Calculated properties

Formula	Symmetry	Case	measured	Method	Remark	Result
monoclinic Bi₁₄O₂₄S	Cm	-	-	r²SCAN	has imaginary modes; without LO-TO splitting	top zone-centre optical mode 1104 cm⁻¹
NiAs-type platinum monobismuthide	-	-	electron–phonon coupling constant = 0.5264 (single crystal, by McMillan's formula, McMillan relation from measured Tc and calorimetric Debye temperature)	PBEsol + SOC	-	ħω_p 6.4 eV; r.m.s. band velocity at the Fermi level 0.86 ×10⁶ m/s; spin-summed Fermi-level DOS 0.47 per eV per atom; λ 0.52; electron–phonon transport coupling constant λtr 0.52; λtr-weighted median phonon energy 7.7 meV
CaMn3O(PO4)3	P21/m	at 300 K	-	r2SCAN+U	-	phonon thermal conductivity in the a direction inside one 100 nm grain 1.1 W/(m·K); intragranular κ_lat along the b axis (grain size 100 nm) 3.0 W/(m·K); lattice contribution to the thermal conductivity along c within one grain of size 100 nm 1.4 W/(m·K)
Hf4CN3	Pm-3m	-	-	r²SCAN	-	energy of the highest-frequency phonon mode 79 meV
orthorhombic PdCa₂F₆	Cmce	-	-	r²SCAN	-	1D u_rms(Ca) at 0 K 0.047 Å; 1D u_rms(Pd) at 0 K 0.036 Å; 1D u_rms(F) at 0 K 0.062 Å
half-Heusler BiPdCe	-	temperature: 300 K	-	r2SCAN+rVV10	-	cutoff frequency for 50% of the phonon heat transport in 100 nm grains 60 cm⁻¹; cutoff frequency for 90% of the phonon heat transport in 100 nm grains 97 cm⁻¹
monoclinic lanthanum disilicate (La₂Si₂O₇)	C2/m	CB electrons	-	r2SCAN + SOC	-	thermopower at 600 K for a doping level of 1e+18 cm⁻³ -546 uV/K; thermopower at 600 K for a doping level of 1e+19 cm⁻³ -349 uV/K; thermopower at 600 K for a doping level of 1e+20 cm⁻³ -169 uV/K; thermopower at 600 K for a doping level of 1e+21 cm⁻³ -65 uV/K
hcp Mg	P63/mmc	-	-	r²SCAN	-	temperature coefficient of resistivity at 300 K 0.38 % per K; electrical resistivity at 77 K 0.52 μΩ·cm; resistivity of a 8 nm nanowire along the most favorable of the three axes at 300 K 13 μΩ·cm; current-weighted electron mean free path at 300 K 27 nm; Drude relaxation time at 300 K 22 fs; carrier thermal conductivity at 300 K according to the Wiedemann–Franz law 180 W/(m·K)
tetragonal NiBa₃ON₂	P4/mmm	-	-	HSE	-	optical permittivity ε_opt 5.13; RI 2.27; double refraction 0.180; reflectivity below the band gap 0.150; electronic polarizability αe 20.7 Å³ per formula unit
monoclinic Ga₂Ag₂Te₃S	C2	temperature: 300 K	-	r2SCAN+rVV10	-	a-axis lattice thermal conductivity 0.77 W/(m·K); lattice thermal conductivity along the b axis 0.82 W/(m·K); lattice part of the thermal conductivity along c 0.72 W/(m·K)
CaTi2O5	Pmmn	at 300 K	-	r²SCAN	-	median MFP of heat-carrying phonons 12 nm; median velocity of the phonons responsible for heat conduction 3.1 km s⁻¹; median relaxation time of heat-carrying phonons 3.6 ps
Al11O15N	P1	-	-	r²SCAN	signs depend on the cell's orientation	piezoelectric constant d11 0.0 pC/N; piezoelectric constant d12 0.0 pC/N; piezoelectric constant d13 0.1 pC/N; piezoelectric constant d14 0.0 pC/N; piezoelectric constant d15 -0.2 pC/N; piezoelectric constant d16 2.0 pC/N